orthorhombic MnTe (manganese(II) telluride) (Cmc2_1), +1.5% uniaxial strain along [010] by PET-OMat-S (machine-learned potential) -> V/N 32.4 Å^3/atom [expt.: unstrained MnTe (P63/mmc): volume = 24.89 Å³/atom (diffraction)]
L10 NiFe (P4/mmm), started as P4/mmm by PBEsol -> V/N 10.8 Å^3/atom [expt.: volume = 11.49 Å³/atom (diffraction)]
La2LuAlO6 (Cm) by SevenNet-l3i5 (machine-learned potential) -> V/N 14.8 Å^3/atom
antifluorite K2ReCl6 (Fm-3m) by MACE-MPA-0 (machine-learned potential) -> V/N 29.2 Å^3/atom [expt.: volume = 26.64 Å³/atom (diffraction)]
monoclinic CdMn2ZnSe4 (Pm), +3% biaxial strain in the (100) plane by MACE-MPA-0 (machine-learned potential) -> V/N 27.5 Å^3/atom
monoclinic Ge3Si5 (Cm), -1.5% biaxial strain in the (100) plane by r2SCAN -> V/N 21.5 Å^3/atom
trigonal Mo2IrCo (P3m1), +0.5% biaxial strain in the (0001) plane by PBEsol -> V/N 14.0 Å^3/atom
tetragonal NiCu (I4_1/amd), +1.5% biaxial strain in the (001) plane by MACE-MPA-0 (machine-learned potential) -> V/N 11.5 Å^3/atom
rhombohedral RhCu5Al2 (R-3m) by PET-OMAD-S (machine-learned potential) -> V/N 12.2 Å^3/atom
orthorhombic Sr2Cu3O5 (Immm), -1% biaxial strain in the (100) plane by PBEsol -> V/N 12.1 Å^3/atom
orthorhombic GaAlPSb (P222_1) by PBEsol -> V/N 24.3 Å^3/atom
orthorhombic Pb3HfTi2O9 (Cmmm) by LDA -> V/N 12.5 Å^3/atom